First-principles data

Crystal & Space group & System & Theory & Remark & Result & experiment \\
\hline
Co2 Sn1 Ti1 & I4/mmm & - & r2SCAN+rVV10 & - & DOS near E$_F$ (about ±0.4 eV) 0.249 states/eV per atom; spin polarisation in the vicinity of the Fermi level 73.19 %; maximum site-projected spin moment 1.243 μ_B & Co2 Sn1 Ti1 (Fm-3m): ordered moment 1.03 μB (for Co, Moment per Co) \\
F1 H2 Tl3 & Immm & at 1.5 GPa & LDA & - & DOS near E$_F$ (about ±0.2 eV) 0.317 states/eV per atom & - \\
Cd3 Ge2 Mg1 O8 & R-3m & - & PET-OMat-S+D3(BJ) (machine-learned potential) & - & Voigt–Reuss–Hill shear modulus 56.29 GPa; VRH Young's modulus 149.7 GPa; elastic stiffness coefficient c$_{11}$ 211.9 GPa; elastic stiffness coefficient c$_{12}$ 104.1 GPa; elastic stiffness coefficient c$_{13}$ 109.0 GPa; elastic stiffness coefficient c$_{33}$ 251.0 GPa & - \\
CuAu-I ordered InGaAs2 & P-4m2 & +3% uniaxial strain along [001] & PET-OMat-S+D3(BJ) (machine-learned potential) & without LO-TO splitting & maximum zone-center phonon frequency (no LO-TO splitting) 238 1/cm & - \\
r-boron nitride & R3m & +2% uniaxial strain along [11-20] & LDA & - & total energy per atom referenced to zero strain 9.105 meV/atom; uniaxial tensile stress (negative in compression) 16.93 GPa & - \\
N3 Nb1 Ta1 V1 & Cm & - & GGA-PBEsol & - & incompressibility 347 GPa & - \\
Au2 S1 Se3 Tl2 & Amm2 & +2.4% uniaxial strain along [010], other dimensions held & r²SCAN & - & mean nearest-neighbour distance 2.695 Å; minimum distance from S to its nearest neighbors 2.394 Å; longest S bond length in the first coordination shell 2.394 Å & - \\
Au2 Cu2 O4 Pb1 Sn1 & C2 & - & HSE & - & calculated band gap 1.52 eV & - \\
IrPtGe4 & P4/mmm & - & BLYP & - & calculated band gap 0.00 eV & - \\
C6 Mo3 Si2 Ti1 & P3m1 & - & MACE-MPA-0 (machine-learned potential) & - & cell volume per atom 12.0 Å³/atom & - \\
Rb2H2Te & C2/c & - & DD-RSH-CAM & - & calculated band gap 5.05 eV & - \\
Al1 Si1 Te3 & C2/m & +1% biaxial strain in the (001) plane & GW (G0W0@HSE06) & - & calculated minimum direct energy gap 2.042 eV & - \\
CsRb2KF4 & Imm2 & - & r2SCAN+D3(BJ) & doubtful & directionally averaged hole effective mass (harmonic mean) 3.418 m_e & - \\
Ag1 Na1 Te1 & Cmme & - & PBEsol+D3(BJ) & doubtful: it relaxed to a cell whose proportions differ from the given one's by over 8% & cell volume per atom 27.2 Å³/atom & - \\
Ba1 S2 Sn1 & Pm & - & r²SCAN & - & calculated band gap 1.04 eV & Ba1 S2 Sn1 (monoclinic, P21/c): band gap 2.4 eV \\
Nb6PtAu & Pm-3 & - & PET-OMAD-S (machine-learned potential) & - & Voigt–Reuss–Hill shear modulus 67.06 GPa; VRH Young's modulus 179.8 GPa; highest zone-center phonon frequency of the computed cell 252.7 1/cm; Nb$_3$Pt–Nb$_3$Au mixing energy (Pm-3n endmembers as reference) 0.084 meV/atom; isotropic Poisson ratio (VRH) 0.341; longitudinal wave velocity of the polycrystalline aggregate 4.911 km/s & - \\
Zr3CN & R32 & - & r²SCAN & - & calculated band gap 0.00 eV & - \\
Ga3Al2P4Sb & R3m & - & HSE & - & calculated minimum direct energy gap 0.731 eV; directionally averaged hole effective mass (harmonic mean) 0.221 m_e & - \\
Cu1 In1 Y2 & Fm-3m & - & rSCAN & - & DOS near E$_F$ (about ±0.2 eV) 0.662 states/eV per atom; average electron speed at the Fermi level 2.992 10⁵ m/s & - \\
Pd1 Te4 Ti1 & P-3m1 & - & PBEsol+DMFT & - & largest screened d-shell local moment in the paramagnetic phase 0.230 μ_B; highest instantaneous on-site magnetic moment of the d electrons 1.556 μ_B; effective mass enhancement 1.191 & - \\
In3Al2AsSb4 & R3m & at 2 GPa & HSE12 & - & calculated minimum direct energy gap 0.647 eV & - \\
In1 Pd6 Zr1 & P4/mmm & - & PET-OMat-S (machine-learned potential) & - & formation enthalpy -0.68 eV/atom & - \\
Mn3 Nb2 Ru3 Ta1 Ti3 & Cmm2 & - & GGA-PBEsol & - & cell volume per atom 14.0 Å³/atom & - \\
Al1 As2 B1 & R3m & -3% uniaxial strain along [1-100] & LDA+SOC & - & calculated band gap 0.00 eV & - \\
full-Heusler MnCo$_2$Si & - & -0.5% biaxial strain in the (001) plane & LAK & - & magnetic moment per atom 1.25 Bohr magnetons per atom & unstrained MnCo2Si (Fm-3m): saturation moment per atom 1.27 μB \\
KInRuH6 & P312 & - & HSE & - & m$_e$* 0.79 m_e & - \\
CrB-type niobium monoboride & Cmcm & -0.8% biaxial strain in the (001) plane & r²SCAN & - & cell volume per atom 11.3 Å³/atom & unstrained NbB (Cmcm): volume 11.39 Å³/atom (diffraction) \\
Ga2BP3 & Imm2 & - & GGA-PBEsol & - & longitudinal wave velocity of the polycrystalline aggregate 7.072 km/s; isotropic aggregate V$_S$ 4.229 km/s; Debye temperature from elastic constants 543.5 K & - \\
Pt2 S3 Se3 V1 & P3m1 & - & rVV10+SOC & - & DOS near E$_F$ (about ±0.2 eV) 0.313 states/eV per atom; maximum site-projected spin moment 1.332 μ_B; magnitude of the largest atomic orbital magnetic moment 0.037 μ_B & - \\
Ga2AlN2As & P3m1 & - & MS-PBEl & doubtful: the cell isn't fully relaxed & cell volume per atom 14.5 Å³/atom & - \\
Ca3 Pb1 Sn2 Te6 & C2/m & -0.5% biaxial strain in the (001) plane & GGA-PBEsol & - & total energy per atom referenced to zero strain 0.439 meV/atom; mean in-plane stress σ$_∥$ (positive = tensile) -0.447 GPa & - \\
Bi1 Na3 S4 & I-42m & on the lattice of Ag3BiS4 & HSE & - & calculated minimum direct energy gap 2.568 eV & - \\